First-principles data

crystal	space group	case	method	remark	result	experiment
stannite-type Cu2CdGeTe4	-	-	DFT (r2SCAN)	-	unit-cell edge length a 6.180 Å; c 12.00 Å	a = 6.13 Å
(100)-oriented TbNiSb2 surface	P4/nmm, No. 129	8.6 Å film	MACE-MPA-0 (machine-learned potential)	-	surface energy γ 0.72 J/m²	-
(11-20)-oriented Y3C2 surface	P-3m1, No. 164	7.2 Å film	hybrid DFT (HSE06)	-	calculated energy gap 0.35 eV	-
Zn8SeTe7	Cm	neutral F interstitial, 32-atom cell	DFT (r2SCAN)	-	calculated width of the largest electronic gap close to E_F 1.583 eV; calculated E_LUMO − E_HOMO 0.000 eV	-
La2TiZnAs2O2	P-4m2	-	DFT (r2SCAN)	-	unit-cell edge length a 4.083 Å; c 9.239 Å; ρ 6.175 g cm⁻³; avg. NN distance r_NN 2.469 Å; average distance from As to its 4 nearest neighbors 2.561 Å	-
Ti2Sn3S6Se4	P3m1, No. 156	As replacing Se (As_{Se}) (site 1 of 4), 1 in 12	HSE06+D3(BJ)	-	calculated width of the largest electronic gap close to E_F 0.236 eV; calculated E_LUMO − E_HOMO 0.000 eV	-
La2Pd3IrSn4	C222, No. 21	Ni replacing Pd (Ni_{Pd}) (4-fold site), 1 in 9	GAM	doubtful: it includes the strain energy of another functional's geometry	substitution energy 0.61 eV	-
CrRu5Si4	P4/mmm, No. 123	-	OFR2	not the ground state	calculated energy gap 0.00 eV	-
YbSi3	I4/mmm, No. 139	neutral B interstitial (B_{i}), 64-atom cell, Yb-rich	hybrid DFT (HSE06)	doubtful: it includes the strain energy of another functional's geometry	defect formation enthalpy ΔH_f 1.90 eV	-
Zn3Ga2Ge3N8	Cmm2, No. 35	Pb replacing Ga (Pb_{Ga}) (site 1 of 2), 1 in 4	r2SCAN+SOC	doubtful: it includes the strain energy of another functional's geometry	substitution energy 4.00 eV	-
Sc3BiTe2	I4/mmm, No. 139	-	hybrid DFT (HSE06)	-	electronic density of states near the Fermi level (within about 0.2 eV) 0.499 states/eV per atom	-
FeGa4Al	I4/mcm	In substituting for Al, 1 in 4	DFT (r2SCAN)	doubtful	degree of spin polarisation around E_F -30.81 %; net spin magnetic moment per cell 5.778 Bohr magnetons; maximum atom-resolved spin moment 1.706 Bohr magnetons	-
CaInAs	P4/nmm	-	PET-OMAD-S (machine-learned potential)	-	elastic modulus C44 16.09 GPa; VRH Poisson's ratio 0.286	-
n = 2 Ruddlesden–Popper Sr3Ti2O7	-	Si replacing Ti (Si_{Ti}), 1 in 8	B1WC	-	calculated width of the largest electronic gap close to E_F 3.189 eV; calculated E_LUMO − E_HOMO 3.189 eV	undoped Sr3Ti2O7 (I4/mmm): optical gap 3.22 eV (taken as an indirect gap, at an unstated temperature, by photocurrent spectroscopy)
Fr4HgP2	C2/m, No. 12	-	DFT (r2SCAN)	-	volume per atom 47.4 A^3/atom	-
PdNiCu	I4mm	(110) surface, 9.4 Å film	DFT-PBEsol	-	work function Φ 5.04 eV	-
SrPbCdO2Cl2	Cm, No. 8	Br replacing Cl (Br_{Cl}) (next to 2 Cd and 2 Sr), 1 in 8	DFT-PBEsol	-	substitution energy 0.29 eV	-
ZrMo2B4	Immm, No. 71	-	DFT (r2SCAN)	-	calculated energy gap 0.00 eV	-
Sr3SeF3	R-3, No. 148	-	B3LYP	-	calculated width of the largest electronic gap close to E_F 2.293 eV; calculated E_LUMO − E_HOMO 1.734 eV	-
(100)-oriented PdAu2Zn6 surface	C2/m, No. 12	8.3 Å film	HISS	doubtful: it includes the strain energy of another functional's geometry	surface energy γ 1.27 J/m²	-
Zr2Ti2CrN5	I4mm	(110) surface, 4.4 Å film	DFT (r2SCAN)	not the ground state	electronic density of states near the Fermi level (within about 0.2 eV) 0.414 states/eV per atom; degree of spin polarisation around E_F -6.14 %; maximum atom-resolved spin moment 2.834 Bohr magnetons	-
ordered Sc2In0.5Ga0.5N	P-6m2, No. 187	neutral In vacancy defect (Vac_{In}), 32-atom cell, from the pure elements	DFT-PBEsol	doubtful	defect formation enthalpy ΔH_f 2.07 eV	-
PbMn2I6	C2/m, No. 12	two-dimensional crystal, 1 layer	DFT (LDA)	-	ionization potential 5.63 eV	-
Sc4Si2N	I4/mmm	-	DFT (r2SCAN)	-	electronic density of states near the Fermi level (within about 0.4 eV) 0.647 states/eV per atom	-